| crystal | symmetry | theory | calculated band gap [eV] | expt. |
|---|---|---|---|---|
| Pb2WO5 | C2/m | HSE06 | 3.99 | optical gap = 3.9 eV (at an unstated temperature, by ultraviolet and visible reflectance, on a powder) |
| YbOI | P4/nmm | r2SCAN+rVV10 | 0.00 | - |
| Rb2TlGaTe4 | I-42m | HSE06 with spin-orbit coupling | 0.93 | - |
| Li2AuF5 | C2/c | DD-r2SCANH with spin-orbit coupling | 6.86 | - |
| magnesium nitride | P4_2/nmc | HSE06 | 2.37 | Mg3N2 (Ia-3): band gap = 2.8 eV |
| ordered In0.5Al0.5Cl2 | Pnma | HSE06 | 4.84 | - |
| CsMnF2 | P4/mmm | r2SCAN+U | 0.64 | - |
| potassium ferrite | P3_221 | r2SCAN+U | 3.39 | - |